Task: estimate the HSE06@PBE result for ordered In0.5Ga0.5P0.5As0.5 (No. 156).
Answer: calculated band gap 1.02 eV

Q: What does PBEsol give for alpha-AlF3 (R-3c)?
A: The mean atomic volume is 11.0 Å3/atom.
Experiment gives it a volume of 10.92 Å³/atom (diffraction).

Q: What does PBE give for a 2D slab of GeSSe (+2% biaxial strain in its plane)?
A: The calculated E_g (direct) is 0.718 eV.

Task: estimate the r2SCAN result for HfSi3C4 (No. 156) (at 5 GPa).
Answer: hole eff. mass (directional harmonic avg.) 2.335 m0

Q: What does r2SCAN give for Li2AgBr3 (No. 12)?
A: The calculated E_g (direct) is 3.452 eV.

Q: What does PBEsol give for Ga2AlP2N (No. 156)?
A: The mean atomic volume is 17.1 Å3/atom.

Task: estimate the PBEsol result for W2TeO9 (Cm) (remark: doubtful: it includes the strain energy of another functional's geometry).
Answer: total-energy difference E − E(ordered Cmmm) -9.365 meV/atom

Q: What does PBE give for ZrSi4N5 (No. 166)?
A: The crystallographic density D_x is 4.343 g/cm^3, the mean nearest-neighbour (NN) spacing is 1.957 Å, the unit-cell edge length a is 2.865 Å, the unit-cell edge length c is 44.15 Å and the mean distance d_avg of the 6 nearest atoms from the Si site is 2.187 Å.

Task: estimate the MACE-MPA-0 (machine-learned potential) result for ordered NbAs0.5P1.5 (No. 8) (-2.25% uniaxial strain along [001]).
Answer: strain energy per atom 5.046 meV/atom and uniaxial stress (tension positive) -4.204 GPa

Q: What does rVV10+U give for CdMnAsCl (No. 156) (on the lattice of CdZnAsCl)?
A: The largest atomic spin magnetic moment is 4.572 μ_B.

Task: estimate the r2SCAN result for marcasite-type FeSe2 (Pnnm).
Answer: Debye temperature Θ_D from the average sound velocity 485.4 K
Experimentally, it has a Debye temperature of 366 K (calorimetric, low-temperature limit).

Task: estimate the revPBE result for BaPdZnAs2 (C2/m).
Answer: density of states within about 0.2 eV of the Fermi energy 0.450 states/eV per atom

Task: estimate the PBE result for Cd3S2Se (No. 156) (-1.5% biaxial strain in the (0001) plane).
Answer: hole eff. mass (directional harmonic avg.) 0.308 m0, strain energy per atom 3.552 meV/atom and average in-plane stress (tensile positive) -1.320 GPa

Q: What does HSE06@PBE give for ordered In0.25Ga0.625Al0.125N (No. 156) (+1.6% biaxial strain in the (0001) plane)?
A: The calculated E_g (direct) is 1.590 eV.

Q: What does r2SCAN give for PbZnSe2 (No. 156) (at 2 GPa)?
A: The hole eff. mass (directional harmonic avg.) is 0.438 m0.

Task: estimate the PBE result for TiNbCrN3 (No. 44).
Answer: crystallographic density D_x 6.642 g/cm^3, mean nearest-neighbour (NN) spacing 2.092 Å, unit-cell edge length a 3.019 Å, length of lattice vector b 4.296 Å, unit-cell edge length c 9.053 Å and mean distance d_avg of the 6 nearest atoms from the Cr site 2.112 Å

Task: estimate the PBEsol result for zinc blende Si0.5Ge0.5 (+1.5% biaxial strain in the (001) plane) (remark: doubtful: the gap is so narrow that the bands may be inverted).
Answer: hole eff. mass (directional harmonic avg.) 0.126 m0

Task: estimate the HSEsol result for ordered In0.5Ga0.5N (No. 156).
Answer: calculated band gap 1.23 eV
In the lab, In0.5Ga0.5N (alloy, wurtzite, P63mc) shows a band gap of 1.75 eV (film, 295 K, optical absorption).

Q: What does PBEsol give for CHf3O8 (No. 160)?
A: The crystallographic density D_x is 4.037 g/cm^3, the mean nearest-neighbour (NN) spacing is 1.688 Å, the unit-cell edge length a is 5.676 Å, the unit-cell edge length c is 29.88 Å and the mean distance d_avg of the 4 nearest atoms from the Hf site is 1.928 Å.

Q: What does LDA give for Cd4S3Se (P3m1) (at 2 GPa)?
A: The mean atomic volume is 24.4 Å3/atom.

Task: estimate the PET-OMat-S (machine-learned potential) result for Al2Cu (No. 164).
Answer: minimum optical phonon frequency ω_min at the Γ point (imaginary modes negative) 105.4 cm^-1

Q: What does r2SCAN give for Ta2HfW2C5 (No. 12)?
A: The mean atomic volume is 11.1 Å3/atom.

Task: estimate the PBE result for SnHfN2 (No. 46).
Answer: calculated band gap 1.59 eV

Q: What does PBE+U give for Li2CdFeF7 (No. 46)?
A: The unit-cell edge length a is 11.32 Å, the length of lattice vector b is 6.955 Å and the unit-cell edge length c is 7.769 Å.

Task: estimate the PBE result for rhombohedral silver bismuth selenide (No. 166) (+1.6% biaxial strain in the (10-10) plane).
Answer: lattice strain perpendicular to the (10-10) planes -1.536 %

Task: estimate the EAM (force field) result for copper.
Answer: G_Hill 47.99 GPa, Hill-averaged Young's modulus 129.0 GPa, elastic stiffness coefficient c11 170.1 GPa, elastic stiffness coefficient c12 121.8 GPa, elastic stiffness coefficient c44 75.84 GPa and ν (Hill average) 0.344
Experimentally, Cu (Fm-3m) has a shear modulus of 46 GPa (99.90% pure), a Young's modulus of 125 GPa (fcc, 298 K), a C11 of 168.4 GPa (fcc), a C12 of 122 GPa (cubic, single crystal, 298 K, adiabatic), a C44 of 75 GPa (single crystal, 300 K) and a Poisson's ratio of 0.33 (fcc, approximate).

Task: estimate the PBEsol result for Pt5B4 (No. 194) (on the lattice of Rh5B4).
Answer: mean nearest-neighbour (NN) spacing 2.103 Å and first-shell ⟨d⟩ at the Pt site 2.171 Å

Q: What does PET-OMat-S (machine-learned potential) give for InGaAl2Sb4 (Cm) (+1% uniaxial strain along [001])?
A: The mean atomic volume is 31.8 Å3/atom.

Q: What does CHGNet 0.3.0 (machine-learned potential) give for Si2C3 (No. 119) (-2.4% uniaxial strain along [001])?
A: The mean atomic volume is 9.5 Å3/atom.

Task: estimate the LDA result for La2ScTa (No. 25).
Answer: density of states within about 0.2 eV of the Fermi energy 1.251 states/eV per atom and average Fermi velocity 2.563 10⁵ m/s

Task: estimate the PBE result for a 2D slab of NbSSe (remark: doubtful).
Answer: work function φ 5.63 eV

Q: What does WC give for rock salt scandium nitride?
A: The mean atomic volume is 11.2 Å3/atom.
Experiment gives ScN (Fm-3m) a volume of 10.94 Å³/atom (diffraction).